First-principles data

Within PBEsol, ordered Ge1.5Si1.5N4 (space group P3) is found to have a lattice parameter a of 8.019 Å, a cell length c of 5.822 Å, a mass density of 4.243 g cm⁻³, a nearest-neighbor distance averaged over all atoms of 1.768 Å, a minimum first-shell coordination distance d_min of Si of 1.728 Å and a distance from silicon to the furthest atom in its first coordination sphere of 1.763 Å.
Within BLYP, PdNiGe (space group P3m1) (remark: doubtful: it includes the strain energy of another functional's geometry) is found to have a formation energy from the elements of -0.11 eV atom⁻¹.
Within PBE, MgCu3O4 (space group P-43m) is found to have a formation energy from the elements of -0.92 eV atom⁻¹.
TaCoRe (space group P3m1) was studied in RPBE (remark: doubtful: it includes the strain energy of another functional's geometry), where its formation energy from the elements equals 0.05 eV atom⁻¹.
VP2 (space group P6/mmm) was studied in PBEsol, where its ρλ along the c-axis equals 4.188 10⁻¹⁶ Ω m².
NbMoS4 (space group P-6m2) (+1.5% uniaxial strain along [11-20]) was studied in PBE+D2, where its electronic density of states near the Fermi level (within about 0.2 eV) equals 0.435 states/eV per atom.
CdSn4S5 (space group I4/mmm) ((001) in-plane biaxial strain of +1.5%) was studied in vdW-DF-C09, where its strain energy equals 4.761 meV atom⁻¹ and its average in-plane normal stress (+ tensile, − compressive) equals 2.063 GPa.
Within PBEsol, FeAl (space group Pm-3m) is found to have a magnetic moment of 0.36 μ_B/atom.
Ti4Si3Ge (space group C2/m) was studied in LDA (remark: doubtful: it includes the strain energy of another functional's geometry), where its energy per atom referenced to the Fmmm atomic arrangement equals -4.356 meV atom⁻¹.
Within PBE+U, MgAgVO4 (space group Pnma) is found to have a magnetic moment of 0.00 μ_B/atom.
alumotantite (AlTaO4) was studied in WC, where its average volume per atom equals 10.0 Å^3/atom. Experimentally, AlTaO4 (Pbcn) has a volume of 10.06 Å³/atom (diffraction).
PtPdSi (space group F-43m) (+3% (001) biaxial strain, out-of-plane dimension fixed) was studied in BLYP (remark: doubtful), where its strain energy equals 25.18 meV atom⁻¹.